| Crystal | Space group | Case | Method | Remark | Result | experiment |
|---|---|---|---|---|---|---|
| trigonal LaPt2CuSi2 | P-3m1, No. 164 | at the lattice parameters of LaPt2PdSi2 | r2SCAN | - | mean nearest-neighbor separation 2.620 Å; average distance from the Cu site to its 12 nearest neighbors 2.750 Å | - |
| orthorhombic LaY3Se6 | Fdd2, No. 43 | - | PBEsol | - | effective mass of electrons 0.42 m0 | - |
| rhombohedral NaLaTe2 | R3m, No. 160 | - | PBEsol | - | bulk elastic modulus 28 GPa | - |
| hexagonal WPt5 | P-62m, No. 189 | at a pressure of 3 GPa | r²SCAN+SOC | - | volume 15.1 Å³/atom | - |
| rhombohedral Pb3CdSe2Te2 | R3m, No. 160 | - | LDA | without LO-TO splitting | highest-frequency Γ mode without LO–TO splitting 143 cm-1 | - |
| H4PbNCl3 | R3 | - | mBJ | - | reciprocal of the direction-averaged inverse hole effective mass 0.502 m0 | - |
| ScAlN2 | Pmn21 | - | r2SCAN | - | crystallographic density D_x 3.376 g/cm³; mean nearest-neighbor separation 1.944 Å; cell parameter a 3.253 Å; b-axis length 6.716 Å; lattice parameter c 4.501 Å; average distance from the Al site to its 4 nearest neighbors 1.918 Å | - |
| tetragonal Y2NiCuC | P4/mmm, No. 123 | - | r2SCAN | - | intrinsic resistivity at 300 K 23.3 μΩ-cm | - |
| tetragonal RbK2ReO4 | I-4, No. 82 | +0.8% (001) biaxial strain | LC-ωPBE | - | calculated band gap 9.18 eV | - |
| delafossite YCuO2 | R-3m, No. 166 | - | SCAN+rVV10 | - | volume 15.2 Å³/atom | - |
| AgPF4 | P4/mmm | - | r2SCAN | - | volume 12.4 Å³/atom | - |
| TaNi2Si2 | I4/mmm | on the lattice of HfNi2Si2 | LDA | - | electronic density of states near the Fermi level (within about 0.2 eV) 0.443 states/eV per atom | - |
| rhombohedral Zn2SeTe | R-3m, No. 166 | - | r2SCAN | - | electronic density of states near the Fermi level (within about 0.2 eV) 0.277 states/eV per atom | - |
| monoclinic AuTlBr4 | C2/m, No. 12 | -0.75% (010) biaxial strain | rVV10 | - | minimum optical phonon frequency ω_min at the Γ point (imaginary modes negative) 36.13 cm-1 | - |
| rhombohedral ZrSe2 | R-3m, No. 166 | - | HSE06 | - | calculated band gap 0.89 eV | ZrSe2 (phase not stated): band gap 1.2 eV (single crystal, 298 K, indirect, E perpendicular to c, optical transmission) |
| monoclinic NaLiCa2SbP | Pm, No. 6 | - | r2SCAN | - | volume 27.8 Å³/atom | - |
| rhombohedral Ge4SSeTe2 | R3m, No. 160 | at a pressure of 6 GPa | HSE06 | - | calculated band gap 0.34 eV | - |
| orthorhombic YNiSi2 | Amm2, No. 38 | - | HSE06 | - | electronic density of states near the Fermi level (within about 0.2 eV) 0.345 states/eV per atom; mean magnitude of the group velocity on the Fermi surface 4.662 10⁵ m/s | - |
| tetragonal Y3Li2Ag | P4/mmm, No. 123 | - | PET-MAD-S 1.6 (machine-learned potential) | - | elastic modulus C44 25.09 GPa; ν_H 0.269; polycrystalline P-wave velocity 3.856 km/s; transverse acoustic velocity v_T in polycrystalline form 2.169 km/s; elastic Debye temperature θ_D 246.2 K | - |
| hexagonal V4LiCuC2 | P-6m2, No. 187 | - | PBEsol | - | bulk elastic modulus 117 GPa | - |
| monoclinic InAl2Ga4P4Sb3 | Cm, No. 8 | - | vdW-DF-C09 | doubtful: the gap is so narrow that the bands may be inverted | reciprocal of the direction-averaged inverse hole effective mass 0.267 m0 | - |
| tetragonal Hf4GaPb | I422, No. 97 | at the lattice parameters of Hf4AlPb | r2SCAN | - | mean nearest-neighbor separation 2.855 Å; average distance from the Ga site to its 10 nearest neighbors 2.908 Å | - |
| monoclinic SOCl2 | P21/m, No. 11 | - | r²SCAN+D3(BJ)-ATM | - | volume 24.5 Å³/atom | - |
| tetragonal CaRu2GeAs | I4mm, No. 107 | - | PET-OMat-S (machine-learned potential) | - | VRH shear modulus G 57.21 GPa; polycrystalline Young's modulus (Hill) 144.8 GPa; elastic modulus C11 211.0 GPa; elastic modulus C12 73.37 GPa; elastic modulus C13 59.87 GPa; elastic modulus C33 139.1 GPa | - |
| In3GaP3As | Pm | at 6 GPa | LDA | - | calculated lowest direct bandgap 0.609 eV | - |
| BaPd2Sn2 | C2/m | - | HSE06 | - | electronic density of states near the Fermi level (within about 0.2 eV) 0.444 states/eV per atom | - |
| chalcopyrite AgAlSe2 | - | - | r²SCANh+SOC | - | volume 24.5 Å³/atom | volume 23.83 Å³/atom (diffraction) |
| tetragonal MgLa2Al7 | P-4m2, No. 115 | - | PET-OMat-S (machine-learned potential) | - | volume 21.9 Å³/atom | - |
| monoclinic Pt5Sn | C2/m, No. 12 | - | PBEsol | - | elastic Debye temperature θ_D 214.7 K | - |
| ScAuZnIn | F-43m | - | PBEsol | - | enthalpy of formation -0.49 eV/atom | - |
| monoclinic Sr2AgIn3 | Cm, No. 8 | - | r2SCAN | - | average distance from the Ag site to its 4 nearest neighbors 2.934 Å | - |
| tetragonal Sc2HfLi | P4/mmm, No. 123 | - | PBEsol | - | crystallographic density D_x 5.156 g/cm³; mean nearest-neighbor separation 3.101 Å; cell parameter a 3.159 Å; lattice parameter c 8.885 Å; average distance from the Li site to its 12 nearest neighbors 3.200 Å | - |